First-principles data

DFT (r2SCAN) predicts that ordered CdSe<sub>0.5</sub>Te<sub>0.5</sub> in P4/nmm has a volume per atom of 26 A^3/atom. DFT-PBE gives intermetallic VMoCo<sub>4</sub> in C2/m a volume per atom of 12 A^3/atom. DFT-PBE predicts that Ag<sub>2</sub>AlGaTe<sub>4</sub> (silver aluminum gallium telluride) in I-4 has a volume per atom of 32 A^3/atom. MACE-MPA-0 (machine-learned potential) predicts that monoclinic Ba1 Ge4 Rh4 Sr1 in C2/m, monoclinic has a volume per atom of 21 A^3/atom. DFT-PBE gives rhombohedral LiNbO<sub>3</sub> in R3c a volume per atom of 11 A^3/atom. Measurements on it find a volume of 10.61 Å³/atom (293 K, diffraction). DFT-PBEsol gives WMoIrCo<sub>4</sub>Cu in Pm a volume per atom of 12 A^3/atom. PET-OMat-S (machine-learned potential) gives TaNb<sub>2</sub>CN<sub>2</sub> in Immm a volume per atom of 11 A^3/atom. EAM (force field) predicts that ordered W<sub>0.5</sub>Mo<sub>0.5</sub> in Cmme has a volume per atom of 16 A^3/atom. revPBE+D3(BJ) gives Rb<sub>2</sub>AgInBrCl<sub>5</sub> in I4mm a volume per atom of 29 A^3/atom. DFT-PBE predicts that intermetallic Hf<sub>4</sub>Ta<sub>3</sub>NbRe<sub>4</sub> in P2/m has a volume per atom of 19 A^3/atom. DFT-PBEsol gives ordered Si<sub>0.5</sub>Sn<sub>0.125</sub>Ge<sub>0.375</sub> in Pm a volume per atom of 23 A^3/atom. DFT-PBEsol gives alpha-Sn in Fd-3m a volume per atom of 35 A^3/atom. In experiments on Sn (Fd-3m), the volume is 34.19 Å³/atom (diffraction). MACE-MPA-0 (machine-learned potential) gives intermetallic Ni<sub>3</sub>Sn<sub>4</sub> in C2/m a volume per atom of 18 A^3/atom. Experiment gives Ni3Sn4 (C2/m) a volume of 17.86 Å³/atom (diffraction). PBE+D3 gives CaMgRb<sub>2</sub>F<sub>6</sub> (calcium magnesium rubidium fluoride) in Fm-3m a volume per atom of 16 A^3/atom. DFT-PBEsol predicts that WTiIr<sub>2</sub>O<sub>8</sub> (tungsten titanium iridium oxide) in Immm has a volume per atom of 11 A^3/atom. DFT (r2SCAN) predicts that SrPb3 in Pm-3m has a volume per atom of 32 A^3/atom. Experimentally, SrPb3 (P4/mmm) has a volume of 30.84 Å³/atom (diffraction).